Computed values

| crystal | space group | case | method | result | experiment |
|---|---|---|---|---|---|
| cadmium mercury zinc selenide (Cd2HgZnSe4) | P-4m2, #115 | - | PBE0@PBE | computed direct band gap 1.748 eV | - |
| MgCdSTe | Pmm2, #25 | - | HSE06 hybrid DFT | computed direct band gap 1.926 eV | - |
| SnC | P42/mnm | -0.5% uniaxial strain along [001] | r2SCANh | computed direct band gap 1.841 eV | - |
| Ga2SiSe | I-42d, #122 | biaxial ε∥ = -0.5%, (100) plane | r2SCAN meta-GGA | computed direct band gap 1.506 eV | - |
| Cd2SSe | I4_1/amd, #141 | biaxial ε∥ = +0.75%, (001) plane | HSE06 hybrid DFT | computed direct band gap 1.421 eV; total energy per atom referenced to zero strain 0.951 meV/atom; mean in-plane stress (negative in compression) 0.929 GPa | - |
| CaZnSe2 | R-3m | - | HSE06 hybrid DFT | computed direct band gap 2.634 eV; reciprocal of the direction-averaged inverse hole effective mass 0.384 m_e; G_VRH 16.73 GPa; Young's modulus (Voigt–Reuss–Hill average) 46.09 GPa; second-order elastic constant C11 93.39 GPa; second-order elastic constant C12 55.18 GPa | - |
| zinc scandium zirconium nitride (ZnSc2ZrN4) | I-4, #82 | - | evGW@r2SCAN | computed direct band gap 4.128 eV | - |
| rubidium lithium zirconium fluoride (RbLiZrF6) | P312, #149 | using the CsLiZrF6 cell parameters | r2SCAN+rVV10 | computed direct band gap 7.863 eV | - |
| Sn6SiO8 | F-43m | +2.25% shear strain between [110] and [001] | DD-r2SCANH+SOC | computed direct band gap 3.344 eV | - |
| Mg3STe2 | P-3m1, #164 | +2% biaxial strain in (10-10), no Poisson relaxation | HSE06 hybrid DFT | computed direct band gap 1.789 eV; total energy per atom referenced to zero strain 7.573 meV/atom; mean in-plane stress (negative in compression) 2.506 GPa | - |
| InBaGeH | P3m1, #156 | using the SrInGeH cell parameters | DFT-LDA | computed direct band gap 0.797 eV | - |
| Zr2SSe3 | P-1, #2 | - | HSE06 hybrid DFT | computed direct band gap 1.059 eV | - |
| OsTeSe | Pmn2_1, #31 | - | TASK | computed direct band gap 1.341 eV | - |
| InTaO4 | C2/m | - | HSE06 hybrid DFT | computed direct band gap 5.744 eV | - |
| cubic magnesium dioxide | - | biaxial ε∥ = -4.5%, (001) plane | HISS | computed direct band gap 8.270 eV; total energy per atom referenced to zero strain 41.62 meV/atom; mean in-plane stress (negative in compression) -17.09 GPa | MgO2 (Pa-3): optical gap 4.41 eV (nanostructure, UV-Vis absorption) |
| Bi2Sr3S4Te2 | R-3m, #166 | - | DFT (PBEsol) | computed direct band gap 0.989 eV | - |
| KLi2P | R3m | - | B3LYP | computed direct band gap 1.538 eV | - |
| BiCa4Te2I | I4/mmm, #139 | - | TPSSh | computed direct band gap 1.600 eV | - |
| barium calcium telluride (Ba3CaTe4) | Cmmm, #65 | biaxial ε∥ = +2%, (001) plane | r2SCAN0 | computed direct band gap 3.169 eV | - |
| strontium palladium fluoride (SrPdF6) | R-3m, #166 | - | HSE06 hybrid DFT | computed direct band gap 4.172 eV | - |
| mercury zinc sulfide (HgZn3S4) | Cm, #8 | external pressure of 0.5 GPa | HSE06 hybrid DFT | computed direct band gap 2.262 eV | - |
| InLi2RbBr5Cl | P1, #1 | - | DD-r2SCANH | computed direct band gap 5.989 eV | - |
| carborundum | C2/m, #12 | - | r2SCAN meta-GGA | computed direct band gap 1.238 eV | SiC (3C, F-43m): smallest direct gap 6.0 eV (298 K) |
| SnCaN2O8 | C2/m, #12 | - | HSE06 hybrid DFT | computed direct band gap 4.722 eV | - |